First-principles data

formula & symmetry & case & functional & remark & result & expt. \\
\hline
ordered Hg₀.₅Zn₀.₅S & P6₃mc, hexagonal & - & PET-MAD-S 1.6 (machine-learned potential) & - & shear modulus (Hill average) 20.14 GPa; Young's modulus (Hill average) 54.58 GPa; elastic constant C11 85.17 GPa; elastic constant C12 48.93 GPa; elastic constant C13 46.46 GPa; elastic constant C33 115.2 GPa & - \\
BiPb2NbO6 & Pmm2 & - & MS2 & doubtful & hole mass (harmonic mean over directions) 1.534 m_e & - \\
NiSiAs & F4̄3m, cubic & - & PBEsol & - & volume 15 Å³/atom & - \\
Co₂InSb & Fm3̄m, cubic & at a pressure of 4 GPa & PBEsol & - & lattice constant a 6.158 Å; density 10.08 g/cm³; mean distance to the nearest neighbour 2.666 Å; mean distance from the Co site to its 8 nearest neighbours 2.666 Å & - \\
Mn₃Cd₃O₈ & C2/m, monoclinic & - & PBEsol & - & largest spin moment on one atom 3.596 μB & - \\
PbCdI₄ & P3m1, trigonal & - & revPBE+D3(BJ) & - & computed smallest direct gap 2.292 eV & - \\
GeInSb₃S₇ & P3m1, trigonal & - & r2SCAN+rVV10 & doubtful: it includes the strain energy of another functional's geometry & energy of formation -0.4 eV/atom & - \\
ZnO & P4/mmm, tetragonal & +2.4% (001) biaxial strain, out-of-plane dimension fixed & HSE06 & doubtful: the step to a band edge, which was taken from another method's bands, may not hold here & computed smallest direct gap 3.162 eV & unstrained ZnO (wurtzite, P63mc): band gap = 3.37 eV \\
HfTaV2Si4 & Pmmm & - & PBE & - & density of states within about 0.2 eV of the Fermi level 0.614 states/eV per atom & - \\
InGaSe₃ & - & isolated sheet, uniaxial ΔL/L0 = -2% along the in-plane direction orthogonal to a shortest lattice vector & PBE & doubtful & ionization energy 6.1 eV & - \\
Rb₂AuCuO₂ & C2/m, monoclinic & constrained to the Cs₂AuCuO₂ lattice & PBE+U+D4 & - & computed band gap 1.5 eV & - \\
ZrHf₂S₄Se₂ & P3m1, trigonal & +1% (0001) biaxial strain, out-of-plane dimension fixed & PBE+D3(BJ) & - & hole mass (harmonic mean over directions) 0.315 m_e; energy relative to the unstrained cell 1.995 meV/atom; mean in-plane stress, positive in tension 1.546 GPa & - \\
NaSc₂AuO₄ & C2/m, monoclinic & -1.6% [100] uniaxial strain & MACE-MPA-0 (machine-learned potential) & - & energy relative to the unstrained cell 1.934 meV/atom; uniaxial stress, positive in tension -2.476 GPa & - \\
TaSe₂ & P6₃/mmc, hexagonal & - & PBE+D3(BJ) & - & bulk modulus 51 GPa & TaSe2 (phase not stated): bulk modulus = 44 GPa \\
InBCO & - & isolated sheet & AM05 & without LO-TO splitting & top optical phonon 842 cm-1 & - \\
ordered Ta₀.₅Nb₀.₅P & P6̄m2, hexagonal & - & PBEsol & - & lowest optical phonon at the zone centre (negative if imaginary) 134.1 cm⁻¹ & - \\
ordered Cu₃P₁.₅As₀.₅ & R3̄m, rhombohedral & - & PBEsol & - & volume 15 Å³/atom & - \\
KCo₂Zn₉ & P6/mmm, hexagonal & at a pressure of 3 GPa & LAK & - & computed band gap 0.0 eV & - \\
Ag2ZrWO6 & R-3 & - & PET-MAD-S 1.6 (machine-learned potential) & without LO-TO splitting & top optical phonon 869 cm-1 & - \\
NaBiTi2O6 & R3 & - & PBEsol & - & lowest optical phonon at the zone centre (negative if imaginary) 101.1 cm⁻¹; mean electronic relative permittivity 6.667; long-wavelength refractive index (mean over directions) 2.582; birefringence (extraordinary less ordinary index) -0.216 & Na0.5Bi0.5TiO3 (alloy, R3c): refractive index = 2.346 (film, at 2066 nm, ellipsometry) \\
YCBr & - & isolated sheet & r²SCAN & - & work function 4.6 eV & - \\
Cs₃LuCl₃Br₃ & R3m, rhombohedral & at a pressure of 1 GPa & PBE & - & volume 40 Å³/atom & - \\
MoVS₂Se₂ & P3m1, trigonal & (0001) plane strained biaxially by -1.2% & PBE+D3(BJ) & - & strain normal to the (0001) plane 0.527 % & - \\
GeBi₂Te₄ & R3m, rhombohedral & (0001) plane strained biaxially by -3% & rVV10 & - & strain normal to the (0001) plane 3.451 % & - \\